Q: What does PET-OMat-S (machine-learned potential) give for PuGa3 [Pm-3m]?
A: The elastic Debye temperature is 249.7 K.

Task: estimate the rev-vdW-DF2 result for TiSnPtTe6 [Cm].
Answer: density of states within about 0.2 eV of the Fermi level 0.424 states/eV per atom

Task: estimate the HSE06+D3(BJ) result for PtHfS4 [P1] (under an applied pressure of 3 GPa).
Answer: theoretical band gap 1.43 eV

Task: estimate the r2SCAN+D3(BJ) result for SnCl3Br [Pmn21].
Answer: volume 32.6 Å³ per atom

Q: What does optB88-vdW give for IrLa2O5 [I4/m] (+0.8% (100) biaxial strain)?
A: The density of states within about 0.4 eV of the Fermi level is 0.618 states/eV per atom.

Task: estimate the PBEsol result for SnZrSi2O8 [I-4] (-1.5% (001) biaxial strain).
Answer: median energy of the optical transitions 9.495 eV, energy relative to the unstrained cell 6.711 meV/atom and mean in-plane stress, positive in tension -7.112 GPa

Q: What does r2SCAN give for Ca4N2BrI [R-3m]?
A: The elastic constant C13 is 25.14 GPa, the elastic constant C33 is 103.7 GPa, the elastic constant C44 is 31.56 GPa, the Poisson's ratio (Hill average) is 0.229, the longitudinal speed of sound in a polycrystal is 5.371 km/s and the transverse speed of sound in a polycrystal is 3.184 km/s.

Task: estimate the HSE06+D3(BJ) result for AgS2TaO7 [Cmcm] (-0.8% (100) biaxial strain).
Answer: theoretical smallest direct gap 3.574 eV

Task: estimate the LDA result for TiNbS4 [C2/m] (remark: doubtful: it includes the strain energy of another functional's geometry).
Answer: formation energy -1.25 eV per atom

Task: estimate the HSE06 result for Li4Rb3KTe4 [I4mm] ((001) in-plane biaxial strain of -1.5%, no out-of-plane cell relaxation).
Answer: electron effective mass 0.25 electron masses

Q: What does r2SCAN give for Hf4Si2CN [P-3m1]?
A: The volume is 15.1 Å³ per atom.

Task: estimate the r2SCAN result for CoTiSi [P-62m] (-4.5% (10-10) biaxial strain).
Answer: lattice constant c 3.537 Å, density 6.182 g/cm³, mean distance to the nearest neighbour 2.332 Å, shortest distance from Ti to its first shell of neighbours 2.485 Å, longest distance from Ti to its first shell of neighbours 3.201 Å and strain normal to the (10-10) plane 4.092 %

Task: estimate the PBEsol result for Pd2RhIr5Zr8 [Cm].
Answer: mean distance from the Pd site to its 11 nearest neighbours 2.888 Å

Q: What does PBEsol+DMFT give for RuPtP [F-43m]?
A: The largest lasting moment of a d shell in the paramagnet is 0.049 μB, the largest instantaneous moment of a d shell is 1.458 μB and the mass enhancement of the quasiparticles is 1.107.

Task: estimate the MS-PBEl result for La2Pd4Sn3Si [P-4m2].
Answer: density of states within about 0.2 eV of the Fermi level 0.518 states/eV per atom

Q: What does rigid-ion Morse (force field) give for triclinic CaGe2O5 ((001) in-plane biaxial strain of -2.25%, no out-of-plane cell relaxation) (remark: doubtful)?
A: The energy relative to the unstrained cell is 13.13 meV/atom and the mean in-plane stress, positive in tension is -8.397 GPa.

Task: estimate the PBE0@PBE result for demicheleite-(I) (BiSI).
Answer: theoretical band gap 3.16 eV
In the lab, it shows a band gap of 1.51 eV (powder, diffuse reflectance).

Task: estimate the PET-OMat-S (machine-learned potential) result for Mo2Ir3Ni3 [P-6m2].
Answer: formation energy -0.21 eV per atom

Task: estimate the PBE0 result for Cd5OTe4 [I-4m2] (-3.6% uniaxial deformation along [001]).
Answer: theoretical smallest direct gap 1.966 eV

Q: What does PET-MAD-S 1.6 (machine-learned potential) give for InSb [Pmna] (-3% uniaxial deformation along [001])?
A: The energy relative to the unstrained cell is 6.270 meV/atom and the uniaxial stress, positive in tension is -2.526 GPa.

Task: estimate the PBEsol result for PbGe3SSe3 [Cm].
Answer: density 6.289 g/cm³, mean distance to the nearest neighbour 2.657 Å, lattice constant a 13.49 Å, lattice constant b 3.974 Å, lattice constant c 6.936 Å and β of the conventional cell 99.74 °

Task: estimate the r2SCAN result for MgSbTe2Cl [C2/m].
Answer: bulk modulus 22 GPa

Task: estimate the r2SCAN result for Na2Al2As3 [P21/c] (+2.4% biaxial strain in the (010) plane).
Answer: volume 23.6 Å³ per atom
When unstrained Na2Al2As3 (P21/c) is measured, the volume is 22.70 Å³/atom (diffraction).

Task: estimate the rev-vdW-DF2 result for PtSnTiS6 [Cm] (remark: doubtful).
Answer: electron effective mass 0.72 electron masses